Simulation summary

compound  space group  functional  atomic volume [Å³/atom]  measured
TlFe3TiO7  P312  r2SCAN+U  13.5  -
triclinic Re$_{2}$La$_{5}$O$_{11}$  P1  r2SCAN  16.1  -
cubic BiCaNa  F-43m  r2SCAN  35.0  -
orthorhombic AgCuPt$_{4}$Ca$_{4}$  Pmmm  r2SCAN  21.0  -
monoclinic PdTeS  Pc  r2SCAN  24.4  -
rhombohedral B$_{2}$SeS  R3m  r2SCAN  15.8  -
lithium cobalt arsenate  I$\bar{4}$2d  HSE06  9.9  -
MnS  P63/mmc  r2SCAN  17.0  MnS (F-43m): volume = 21.95 Å³/atom (diffraction)